Computed values

ordered Mg$_{0.4}$Cd$_{0.6}$Te [C2], (100) slab, 20.4 Å film; HSE; computed lowest direct bandgap 1.731 eV [experiment: Mg0.4Cd0.6Te (alloy, F-43m): band gap 2.35 eV (film, 5 K)]
CaNb$_2$O$_6$ [C2/m], (010) slab, 5.7 Å film; HSE12s; computed lowest direct bandgap 5.298 eV
Bi$_3$PS$_3$ [P2$_1$/m]; GGA-PBEsol; computed lowest direct bandgap 0.352 eV
ordered AgAlS$_{0.5}$Se$_{1.5}$ [C2], (100) slab, 10.8 Å film; GW (G₀W₀@r2SCAN); computed lowest direct bandgap 3.605 eV
SrZrPI [R3m], (11$\bar{2}$0) slab, 4.0 Å film; HSE12; computed lowest direct bandgap 0.564 eV
RbIn4I5, (100) film, about 11 Å thick ({310} on the underlying cubic axes), with Tl for the outermost In; HSE; computed lowest direct bandgap 2.513 eV
HfZrS2Se2 [Cm], sheet, 3 layers; r2SCAN+D3(BJ); computed lowest direct bandgap 1.029 eV
Pb5S2I6 [C2/m], sheet, 2 layers; HSE12s; computed lowest direct bandgap 2.643 eV; hole effective mass m$_h$* harmonically averaged over directions 0.812 mₑ [experiment: bulk Pb5S2I6 (C2/m): optical gap 2.0 eV (single crystal, 298 K, approximate value, reflectance)]